DFT results

* Ga3AlPAs3 in R3m, +1% biaxial strain in the (0001) plane: PBE+D4 hole effective mass mh* harmonically averaged over directions 0.140 m_e
* RuPt in P4/mmm: RPBE D(E) averaged from about 0.2 eV below to about 0.2 eV above EF 1.500 states/eV per atom, average band velocity magnitude at EF 4.508 10⁵ m/s
* beta-PdZn in P4/mmm, ε_[001] = +0.8%, uniaxial: rVV10 calculated E_gap 0.00 eV
* ZnPdO2 in Pmna, biaxially strained by -2% in the (010) plane: PBE hole effective mass mh* harmonically averaged over directions 1.238 m_e, strain energy 5.616 meV atom⁻¹, mean in-plane normal stress in the tension-positive convention -3.504 GPa
* BeGeAs2 in R3m, at the lattice parameters of BeSnAs2: revTPSS D(E) averaged from about 0.2 eV below to about 0.2 eV above EF 0.059 states/eV per atom
* HfZr5N6 in C2/m, ε_[010] = +1.5%, uniaxial: CHGNet 0.3.0 (machine-learned potential) volume per atom 12.2 Å³/atom
* CsCl-type CoFe: PBEsol volume per atom 11.0 Å³/atom [observed: volume 11.66 Å³/atom (diffraction)]
* 1T-platinum disulfide, at the lattice parameters of PtSe2: rev-vdW-DF2 lowest zone-centre optic mode frequency (negative when imaginary) 250.9 1/cm
* RuCo3Si4 in R3: PBEsol calculated density 7.209 g/cm^3, ⟨dNN⟩ 2.307 Å, lattice constant a 6.319 Å, c lattice constant 7.797 Å, mean bond length between the Ru site and its 13 nearest neighbours 2.586 Å
* ordered Sn1.5Ge1.5N4 in P-6: HSE06@PBE calculated min. direct gap 1.996 eV
* ReMoO6 in P4mm: SevenNet-l3i5 (machine-learned potential) (remark: without LO-TO splitting) highest Γ-point phonon frequency 872 1/cm
* In3Ga2P5 in I-4m2, -2.4% uniaxial strain along [100]: HSE03 calculated E_gap 1.31 eV
* In3GaSe3S in P3m1: SevenNet-l3i5+D3(BJ) (machine-learned potential) bulk modulus K 31 GPa
* Ba2SbNbO6 in Amm2, at 7.5 GPa: r2SCAN D(E) averaged from about 0.2 eV below to about 0.2 eV above EF 0.195 states/eV per atom
* rock-salt MgS in Fm-3m, -1.5% uniaxial strain along [001], other dimensions held: RPBE strain energy 2.031 meV atom⁻¹, stress along the uniaxial loading direction (positive for tension) -2.143 GPa
* AgLiO in P63/mmc, at the lattice parameters of NaLiO: LDA (remark: doubtful) D(E) averaged from about 0.2 eV below to about 0.2 eV above EF 0.126 states/eV per atom